GGA-PBEsol predicts that GeSi4C5 in I-4 has a heat of formation of -0.1 eV/atom.

GGA-PBE predicts that NaAs in P4/mmm (remark: doubtful) has a Fermi-surface average of vF of 9.879 10⁵ m/s.

PBE+D3(BJ) predicts that Ti2SSe2Te in Cm has a crystallographic density Dx of 5.381 g/cm3, a ⟨dNN⟩ of 2.508 Å, a lattice parameter a of 13.46 Å, a b-axis lattice constant of 3.465 Å, a c-axis lattice parameter of 6.082 Å and a conventional unit cell angle β of 115.9 deg.

GGA-PBEsol gives Ti3NbCo8 in P-4m2 (-1% uniaxial strain along [110]) a calculated Eg of 0.0 eV.

PBE+D3(BJ) gives WMo2TaSe8 in P-6m2 a heat of formation of -0.7 eV/atom.

r²SCAN predicts that InGa2Al3N6 in Cm (remark: doubtful) has a direction-averaged hole mass mh (harmonic mean) of 0.757 m_0.

GGA-PBEsol gives KH2PO3S in Cm a lowest optical phonon frequency at Γ (imaginary shown as negative) of 82.94 cm^-1, an orientationally averaged electronic relative permittivity εr,∞ of 2.797 and a directionally averaged long-wavelength refractive index of 1.672.

GGA-PBE gives Sb3InO4Se2 in Amm2 (at 4 GPa) an average volume per atom of 17 A^3/atom.

EAM (force field) gives Co2Pt2PdNi in C2/m an average volume per atom of 13 A^3/atom.

DFT-LDA gives GaInAsBi in R3m an average volume per atom of 29 A^3/atom.

PET-OMat-S (machine-learned potential) gives Cs2AuScCl6 in P-3m1 a heat of formation of -1.8 eV/atom.

MACE-MPA-0 (machine-learned potential) gives BaMg2Sb2 in P-3m1 a G_VRH of 23.06 GPa, a VRH Young's modulus of 57.72 GPa, a C11 of 71.70 GPa, a C12 of 25.62 GPa, a C13 of 24.76 GPa and a C33 of 57.24 GPa.

GGA-PBE gives C in Fd-3m (+0.5% biaxial strain in the (001) plane) an energy difference ΔE with respect to the unstrained lattice of 0.937 meV atom⁻¹ and an average in-plane stress (tensile positive) of 5.623 GPa.

GFN1-xTB (tight binding) predicts that CSi2N4 in P21/m (-1% uniaxial strain along [010]) has an energy difference ΔE with respect to the unstrained lattice of 1.149 meV atom⁻¹ and a uniaxial tensile stress (negative in compression) of -3.952 GPa.

GGA-PBE predicts that SrCo2O3 in Cmmm (+1.6% biaxial strain in the (010) plane) has an average volume per atom of 14 A^3/atom.

PET-MAD-S 1.6+D3(BJ) (machine-learned potential) gives GeSSe in P3m1 a G_VRH of 19.92 GPa, a VRH Young's modulus of 51.38 GPa, a C11 of 128.9 GPa, a C12 of 57.19 GPa, a C13 of 12.18 GPa and a C33 of 36.22 GPa.

HSE06+D3(BJ) predicts that CsSnI3 (cesium tin triiodide) in P4/mbm has a calculated Eg of 1.0 eV.

GGA-PBE predicts that PtNiAlAs in Pmn21 has a lattice parameter a of 3.703 Å, a b-axis lattice constant of 5.554 Å, a c-axis lattice parameter of 5.914 Å, a crystallographic density Dx of 9.712 g/cm3 and a ⟨dNN⟩ of 2.464 Å.

GGA-PBEsol predicts that a nanosheet of In2GaSb3S9 has a lattice parameter a of 6.564 Å, a ⟨dNN⟩ of 2.567 Å and a thickness between the outermost atoms of 6.109 Å.

GGA-PBEsol predicts that Eu2PtAu in Fm-3m (+1.2% biaxial strain in the (001) plane) has an average volume per atom of 23 A^3/atom.

GGA-PBEsol gives Ti2TaC2N in I4mm an average volume per atom of 10 A^3/atom.

SevenNet-0 (machine-learned potential) predicts that Si4Ge3Sn in Pmm2 has an average volume per atom of 23 A^3/atom.

GGA-PBEsol gives T-lanthanum cuprate in I4/mmm (+2.4% biaxial strain in the (110) plane) an average volume per atom of 13 A^3/atom. Experiment gives unstrained La2CuO4 (Cmce) a volume of 13.58 Å³/atom (diffraction).

GGA-PBE gives Ru2GeSi in P21 (+1.6% uniaxial strain along [010]) a lattice parameter a of 4.783 Å, a b-axis lattice constant of 4.893 Å, a c-axis lattice parameter of 4.795 Å, a crystallographic density Dx of 8.964 g/cm3, a ⟨dNN⟩ of 2.430 Å and a shortest bond length from Ru to its first coordination sphere of 2.417 Å.

rSCAN gives GaAl in R-3m (-1% biaxial strain in the (0001) plane) (remark: doubtful: the k-mesh, or the interpolation on it, may be too coarse) an average volume per atom of 16 A^3/atom.

EAM (force field) gives B2 AlNi (+4.5% biaxial strain in the (111) plane) (remark: without LO-TO splitting) a top zone-centre optical mode of 341 cm^-1.

GGA-PBE gives In4AlP5 in R3m (+2.4% biaxial strain in the (10-10) plane, other dimensions held) a ⟨dNN⟩ of 2.542 Å, a shortest bond length from P to its first coordination sphere of 2.414 Å and a distance from P to its farthest first-shell neighbor of 2.643 Å.

MACE-MPA-0 (machine-learned potential) gives TiV2RuO6 in R3 (+1% biaxial strain in the (0001) plane) an average volume per atom of 11 A^3/atom.

GGA-PBE gives ZrSSe in I212121 a crystallographic density Dx of 3.195 g/cm3, a ⟨dNN⟩ of 2.461 Å, a lattice parameter a of 6.158 Å, a b-axis lattice constant of 6.318 Å, a c-axis lattice parameter of 10.81 Å and an average distance from the Zr site to its 4 nearest neighbors of 2.483 Å.

GFN1-xTB (tight binding) gives wurtzite aluminum arsenide in P63mc (+3% biaxial strain in the (0001) plane, other dimensions held) an energy difference ΔE with respect to the unstrained lattice of 17.76 meV atom⁻¹ and an average in-plane stress (tensile positive) of 4.046 GPa.

GGA-PBEsol predicts that PbSiGe2 in R3m (-3% uniaxial strain along [1-100], other dimensions held) has a DOS within ~0.2 eV of EF of 0.158 states/eV per atom, a Fermi-surface average of vF of 6.156 10⁵ m/s, an energy difference ΔE with respect to the unstrained lattice of 7.430 meV atom⁻¹ and a uniaxial tensile stress (negative in compression) of -2.911 GPa.

rVV10 gives Ruddlesden-Popper Sr2ZrO4 in I4/mmm (at 8 GPa) (remark: doubtful) a direction-averaged hole mass mh (harmonic mean) of 1.450 m_0.